[GGA-PBEsol] BaAl4 [I4/mmm], at 2 GPa: volume = 22.2 Å3/atom
[MS2] face-centered cubic Li, +2% isotropic strain within the (111) plane: volume = 20.6 Å3/atom [measured: unstrained Li (Fm-3m): volume 21.35 Å³/atom (diffraction)]
[GGA-PBE] ordered PbS0.2Se0.8 [R-3m, rhombohedral] (remark: doubtful): effective mass of electrons = 0.13 mₑ
[HSE06@PBE] monoclinic HfO2 [P21/c]: computed band gap Eg = 5.90 eV [measured: band gap 5.8 eV (monoclinic)]
[GGA-PBE] Ti2HfBa3O9 [Pmm2, orthorhombic], +0.8% isotropic strain within the (001) plane: effective mass of electrons = 0.83 mₑ
[GGA-PBE] Mg2GeSiN4 [Pc, monoclinic], strained +4.5% in shear between [100] and [010]: computed band gap Eg = 3.49 eV
[GGA-PBE] Pb2ZrTiO6 [Pmm2]: total (electronic + ionic) dielectric constant = 144.5 [measured: PbZr0.5Ti0.5O3 (alloy): static permittivity 625 (bulk ceramic)]
[PBE+D3(BJ)] HfSTe [P-3m1, trigonal], constrained to the MoSTe lattice: nearest-neighbor distance averaged over all atoms = 2.608 Å, Hf-site bond length averaged over the 6 nearest neighbours = 2.687 Å
[GGA-PBE] Al8P2As3Sb3 [P3m1], +2.4% uniaxial strain along [0001]: strain energy per atom = 5.248 meV/atom, uniaxial stress σ (positive in tension) = 2.808 GPa
[GGA-PBEsol] ordered W0.5Mo0.5O3 [P4cc, tetragonal]: volume = 13.5 Å3/atom
[r2SCAN+rVV10] VScCa2O6 [I4/m, tetragonal]: computed band gap Eg = 1.95 eV
[PW91] Al4Cu2Ni3Pt [P3m1, trigonal], +1% isotropic strain within the (10-10) plane: DOS within ~0.2 eV of EF = 0.514 states/eV per atom, strain energy per atom = 2.043 meV/atom, mean biaxial stress (tension positive) = 2.107 GPa